DFT results

ZnCd4SSe4 [Imm2], +4.5% shear strain between [100] and [010] / GW (G0W0@r2SCAN) / calculated lowest direct band-gap energy E$_{dir}$: 1.586 eV
MgHg2Zn3Te6 [P3m1], -2.4% uniaxial strain along [0001] / r2SCAN / calculated lowest direct band-gap energy E$_{dir}$: 0.810 eV
ZnCd$_{3}$Se$_{2}$Te$_{2}$ [R3m, no. 160] / PBEsol0 / calculated lowest direct band-gap energy E$_{dir}$: 1.681 eV
BaTiV2O8 [P-3m1], on the lattice of BaHfV2O8 / HSE06 / calculated lowest direct band-gap energy E$_{dir}$: 3.732 eV
lead selenide PbSe$_{2}$ [I4/mcm, no. 140], pressurized to 1 GPa / LAK / calculated lowest direct band-gap energy E$_{dir}$: 0.843 eV
cadmium mercury zinc sulfide CdHgZn$_{2}$S$_{4}$ [P$\bar{4}$2m, no. 111] / r2SCANh / calculated lowest direct band-gap energy E$_{dir}$: 1.955 eV
ordered In$_{0.5}$Ga$_{0.5}$As [P3m1, no. 156] / M06-SX / calculated lowest direct band-gap energy E$_{dir}$: 0.514 eV; vs experimental value: In0.5Ga0.5As (alloy, F-43m): band gap = 0.72 eV (polycrystal, 300 K, direct, n = 5e16 to 2.5e18 cm-3, photoconductivity)
fluorite CdF2 [Fm-3m], -2.25% uniaxial strain along [111], other dimensions held / evGW@r2SCAN / calculated lowest direct band-gap energy E$_{dir}$: 7.716 eV; vs experimental value: unstrained CdF2 (Fm-3m): smallest direct gap = 8.7 eV
double perovskite TaScBa$_{2}$O$_{6}$ / evGW0@r2SCAN / calculated lowest direct band-gap energy E$_{dir}$: 5.181 eV; vs experimental value: band gap = 4.66 eV (powder, diffuse reflectance)
Zn$_{3}$Be$_{2}$SSe$_{4}$ [R3m, no. 160] / r2SCAN0 / calculated lowest direct band-gap energy E$_{dir}$: 4.107 eV
ScAgSSe [Cm], -1% biaxial strain in the (010) plane / HSE06 / calculated lowest direct band-gap energy E$_{dir}$: 2.450 eV
Ga$_{2}$BaSiN$_{4}$ [I$\bar{4}$2m, no. 121] / r2SCAN / calculated lowest direct band-gap energy E$_{dir}$: 0.691 eV
InCuSiS$_{4}$ [I$\bar{4}$, no. 82], -0.5% (001) biaxial strain / HSE06 / calculated lowest direct band-gap energy E$_{dir}$: 2.843 eV
zinc aluminum tin oxide ZnAl$_{2}$SnO$_{6}$ [P$\bar{3}$m1, no. 164], fixed CdAl$_{2}$SnO$_{6}$ cell / HSEsol / calculated lowest direct band-gap energy E$_{dir}$: 0.447 eV
Al2PAs [P21/m], on the lattice of Ga2PAs / r2SCAN / calculated lowest direct band-gap energy E$_{dir}$: 0.562 eV
zinc molybdenum nitride Zn$_{3}$MoN$_{4}$ [Pmn2$_{1}$, no. 31], -3% (001) biaxial strain / r2SCAN0 / calculated lowest direct band-gap energy E$_{dir}$: 4.522 eV